Simulation summary

formula & symmetry & case & functional & result & observed \\
\hline
VSnTeS$_2$Se & Cm & - & DFT-LDA & net magnetic moment μ 0.2 μ_B/atom & - \\
HgF & I4/mmm & - & GW (G0W0 from HSE06) & computed band gap 3.8 eV & - \\
Hf$_3$SiO & Cmcm & - & MACE-MPA-0 (machine-learned potential) & Hill-averaged shear modulus G$_H$ 85.35 GPa; VRH-averaged elastic modulus E 220.8 GPa; Hill-averaged Poisson ratio 0.293; longitudinal acoustic velocity (polycrystalline average) 4.903 km/s; transverse acoustic velocity v$_T$ in polycrystalline form 2.652 km/s; Debye temperature from elastic constants 350.7 K & - \\
beta-TeO$_2$ & Pbca & P = 4 GPa & HSE06+D3 & average volume per atom 14 Å3/atom & TeO2 (Pbca) at ambient pressure: volume = 15.36 Å³/atom (diffraction) \\
Co$_3$GaC & Pm-3m & - & PBEsol+DMFT & largest local d moment surviving at long times in the paramagnet 0.239 Bohr magnetons; maximum equal-time d-shell moment 1.440 Bohr magnetons; ratio of the quasiparticle effective mass to the band mass 1.597 & - \\
FeCo$_2$Pt$_3$ & Cm & - & optB88-vdW & density of states within about 0.2 eV of the Fermi energy 1.050 states/eV per atom; electron spin polarization in an energy window around E$_F$ -52.32 %; maximum local spin moment 2.743 Bohr magnetons & - \\
Au$_3$Cu$_2$ & P-3m1 & under uniaxial strain of +1.2% in the [11-20] direction & r2SCAN meta-GGA & density of states within about 0.2 eV of the Fermi energy 0.304 states/eV per atom; longitudinal stress in uniaxial tension (+) or compression (−) -0.414 GPa & - \\
tetragonal CsO$_2$ & - & (001) plane strained biaxially by +2.4%, remaining dimensions unchanged & r2SCAN meta-GGA & Fermi-surface average of v$_F$ 0.891 10⁵ m/s; E(ε) − E(0) 3.464 meV/atom; avg. in-plane stress (+ = tension) 1.181 GPa & - \\